Simulation summary

Q: What does r²SCAN give for Ca4Bi2O (I4/mmm) (+3.6% shear strain between [001] and [100])?
A: The electron effective mass is 0.24 mₑ.

Q: What does PET-MAD-S 1.6 (machine-learned potential) give for SiO2 (I4/m, No. 87)?
A: The atomic volume is 9.4 Å³ per atom.
In experiments on SiO2 (P3221), the volume is 12.57 Å³/atom (diffraction).

Q: What does MACE-MPA-0 (machine-learned potential) give for Pt7In (Fm-3m)?
A: The ΔE_f is -0.20 eV per atom.

Task: estimate the HSE result for MgSiO3 ilmenite.
Answer: calculated direct gap E_g,dir 8.309 eV and median optical transition energy 15.62 eV
In the lab, MgSiO3 (enstatite, Pbca) shows a band gap of 8.8 eV (300 K, normal-incidence specular reflectance).

Task: estimate the GGA-PBEsol result for Zr2FeIr2CoAl2 (P-4m2, No. 115) (ε_[001] = +1.5%, uniaxial).
Answer: atomic volume 14.7 Å³ per atom

Q: What does GGA-PBEsol give for CaPb2Hf3O9 (Cmmm, No. 65) (P = 3 GPa) (remark: doubtful)?
A: The orientationally averaged effective hole mass (harmonic average) is 1.630 mₑ.

Task: estimate the GGA-PBEsol result for Sr2GaTaO6 (I4/m).
Answer: atomic volume 12.2 Å³ per atom
Experimentally, it has a volume of 12.27 Å³/atom (298 K, diffraction).

Task: estimate the r²SCAN result for Zn3CuS4 (P-43m, No. 215) (ε_[111] = +3%, uniaxial).
Answer: DOS near E_F (about ±0.2 eV) 0.619 states/eV per atom, strain energy 5.171 meV/atom and uniaxial stress σ (positive in tension) 3.013 GPa

Q: What does r²SCAN give for Ru3Ir (Immm, No. 71)?
A: The atomic volume is 14.3 Å³ per atom.

Q: What does r²SCAN give for MgSc3O (Cmcm, No. 63)?
A: The mass density is 3.142 g/cm^3, the average nearest-neighbor distance is 2.406 angstrom, the a-axis length is 3.324 angstrom, the b is 12.39 angstrom, the c lattice constant is 8.994 angstrom and the closest interatomic contact involving scandium is 2.243 angstrom.

Q: What does PBEsol+D3(BJ) give for C6H4ClN3 (P-1) (at 1.5 GPa)?
A: The electron effective mass is 3.37 mₑ.

Q: What does GGA-PBEsol give for Cs2NaLi2Br5 (P1) (Cm order)?
A: The calculated band-gap energy is 4.14 eV.